Computed values

At the r2SCAN level, rhombohedral ScMo(BO3)2 (space group #148) shows a highest magnetic moment on any atom of 1.77 μ_B, a saturation magnetic polarisation Js of 0.00 T and a FM stabilisation energy against the most favourable competing order of -10 meV per magnetic atom. According to r2SCAN+U, Li2CuTiO4 (space group C2/m) has a highest magnetic moment on any atom of 0.68 μ_B, a saturation magnetic polarisation Js of 0.00 T and a FM stabilisation energy against the most favourable competing order of -1.7 meV per magnetic atom. According to r2SCAN, layered perovskite Sr2IrO4 (remark: the magnetic order is undecided) has a highest magnetic moment on any atom of 0.47 μ_B, a saturation magnetic polarisation Js of 0.12 T, an abs((N_↑ − N_↓)/(N_↑ + N_↓)) at EF of 81 % and a FM stabilisation energy against the most favourable competing order of 0.0 meV per magnetic atom. In the lab, Sr2IrO4 (I41/acd) shows an ordered moment of 0.208 μB (tetragonal layered perovskite, single crystal, for Ir, 4 K, single-crystal neutron diffraction) and a saturation moment per atom of 0.02 μB (weak ferromagnetic moment from spin canting, approximate). At the r2SCAN level, tetragonal LaCoN2 (space group #122) shows a highest magnetic moment on any atom of 1.44 μ_B, a saturation magnetic polarisation Js of 0.00 T, an abs((N_↑ − N_↓)/(N_↑ + N_↓)) at EF of 0.00 % and a FM stabilisation energy against the most favourable competing order of -136 meV per magnetic atom. According to r2SCAN, tetragonal Fe3B (space group I-4) has a highest magnetic moment on any atom of 2.65 μ_B, a saturation magnetic polarisation Js of 2.16 T, an abs((N_↑ − N_↓)/(N_↑ + N_↓)) at EF of 33 % and a FM stabilisation energy against the most favourable competing order of 126 meV per magnetic atom. Experiment gives Fe3B (I-4) a saturation magnetisation of 1.62 T (tetragonal, 298 K). According to r2SCAN+U, Mn2HF3 (space group C2/m) has a highest magnetic moment on any atom of 4.19 μ_B, a saturation magnetic polarisation Js of 0.00 T and a FM stabilisation energy against the most favourable competing order of -26 meV per magnetic atom. At the r2SCAN level, Ta2VN3 (space group P-62m) shows a highest magnetic moment on any atom of 0.51 μ_B, a saturation magnetic polarisation Js of 0.00 T, an abs((N_↑ − N_↓)/(N_↑ + N_↓)) at EF of 0.00 % and a FM stabilisation energy against the most favourable competing order of -16 meV per magnetic atom. According to r2SCAN, monoclinic PdUS2 (space group #14) (remark: the magnetic order is undecided) has a highest magnetic moment on any atom of 2.03 μ_B, a saturation magnetic polarisation Js of 0.00 T and a FM stabilisation energy against the most favourable competing order of -1 meV per magnetic atom.